Simulation summary

Compound	Symmetry	Case	Theory	Remark	Result	measured
MnSb$_4$Se$_7$	C2/m	I atom occupying a Se lattice site (next to 1 Mn and 3 Sb), substituted fraction x = 1/21	GGA-PBEsol	not the ground state; doubtful: the moment doesn't fit the electron count, so bands are partly filled on this k-mesh	total spin moment m$_s$ of the cell 14.51 Bohr magnetons; largest atomic spin magnetic moment 4.214 Bohr magnetons	-
Pd$_3$In	P6$_3$/mmc	-	MACE-MPA-0 (machine-learned potential)	-	bulk elastic modulus 131 GPa	-
Ga6NP3As2	P1	neutral As vacancy (site 1 of 2), 24-atom cell	HSE06 hybrid DFT	-	calculated largest E$_g$ near the Fermi energy 0.346 eV; calculated gap between the highest occupied and lowest unoccupied levels 0.000 eV	-
Au$_6$In$_2$Sn	C2/m	neutral In on the Au site (next to 5 Au, 4 In and 1 Sn), 27-atom cell, μ$_i$ = μ$_i$(pure element)	HSE06 hybrid DFT	doubtful: it includes the strain energy of another functional's geometry	energy of formation 0.2 eV	-
Sc2Ru3In	Cmmm	-	MS-B86bl	doubtful: it includes the strain energy of another functional's geometry	ΔH$_f$ -0.3 eV per atom	-
Ge$_3$Cl$_8$	P2$_1$/c	-	rVV10	-	hole effective mass (harmonic mean over directions) 1.578 m_e; G$_H$ 8.88 GPa; aggregate Young's modulus Y (VRH) 23.16 GPa; highest Gamma-point phonon wavenumber of the calculated cell 304.6 cm^-1; Poisson's ratio (Voigt–Reuss–Hill average) 0.304	-
LaInZnTe3	P21/m	-	MACE-MPA-0 (machine-learned potential)	-	mean atomic volume 37 Å^3/atom	-
ZrBi	P4/nmm	(110) surface, 11.2 Å film	PET-OMAD-S (machine-learned potential)	-	surface energy γ 0.8 J/m2	-
MgZn$_2$CoF$_8$	P$\bar{1}$	-	r2SCAN meta-GGA	-	ΔH$_f$ -2.8 eV per atom	-
Cs$_2$K$_2$ZnSb$_2$	R$\bar{3}$m	-	GGA-PBEsol	-	hole effective mass (harmonic mean over directions) 1.354 m_e; G$_H$ 6.20 GPa; aggregate Young's modulus Y (VRH) 15.83 GPa; single-crystal elastic constant C11 21.12 GPa; single-crystal elastic constant C12 7.83 GPa; single-crystal elastic constant C13 4.21 GPa	-
Ni	Fm-3m	-	MACE-MPA-0 (machine-learned potential)	-	bulk elastic modulus 216 GPa	bulk modulus = 186 GPa (isothermal)
Cd2HgZn3Se6	Cm	neutral Se vacancy (next to 2 Cd and 2 Zn), 36-atom cell, from the pure elements	HSE06 hybrid DFT	-	energy of formation 2.9 eV	-
half-Heusler LiGaSi	-	-	PET-OMat-S+D3(BJ) (machine-learned potential)	-	mean atomic volume 16 Å^3/atom	volume = 18.83 Å³/atom (diffraction)
Ir3Zn7	C2/m	(010) surface, 7.7 Å film	r2SCAN meta-GGA	-	electron work function 4.5 eV	-
Y$_8$Si$_3$PTe$_4$	R$\bar{3}$m	Hf atom occupying an Y lattice site (next to 3 Si and 3 Te), substituted fraction x = 1/16	r2SCAN meta-GGA	-	density of states within about 0.4 eV of the Fermi energy 0.241 states/eV per atom	-
RhTeBr	P2$_1$/m	two-dimensional structure, 1 ML	HSE12s	-	calculated bandgap energy 1.3 eV	-
MgTl$_2$SnS$_4$	I$\bar{4}$2m	Sb atom occupying a Sn lattice site, substituted fraction x = 1/4	HSE06 hybrid DFT	-	calculated largest E$_g$ near the Fermi energy 0.825 eV; calculated gap between the highest occupied and lowest unoccupied levels 0.422 eV; total spin moment m$_s$ of the cell 1 Bohr magnetons; largest atomic spin magnetic moment 0.156 Bohr magnetons	-
CoPt$_2$Ni	-	(100) surface slab, ~9 Å slab cut parallel to the {110} planes of the tetragonal parent structure	HSE06 hybrid DFT	-	calculated bandgap energy 0.0 eV	-
(110)-oriented CeO surface	Fm$\bar{3}$m	12.2 Å slab	GGA-PBEsol	-	electron work function 2.5 eV	-
(11$\bar{2}$0)-oriented Sc$_2$AsSe surface	R$\bar{3}$m	5.7 Å slab	GGA-PBEsol	-	electron work function 3.7 eV	-
CaY2ZrO6	R3	Cd substituting for Y (site 2 of 2), 1 in 8	r2SCAN+rVV10	-	substitutional energy 8.5 eV	-
BaBiS$_2$F	P4/nmm	-	r2SCAN+SOC	-	calculated minimum direct band gap 0.613 eV	-
Sn3HgMg4S6Te2	I4mm	-	r2SCAN meta-GGA	-	mean atomic volume 25 Å^3/atom	-
MgLaCuGa$_2$	I$\bar{4}$m2	Pb atom occupying a Mg lattice site, substituted fraction x = 1/5	HSE06 hybrid DFT	-	density of states within about 0.4 eV of the Fermi energy 0.332 states/eV per atom	-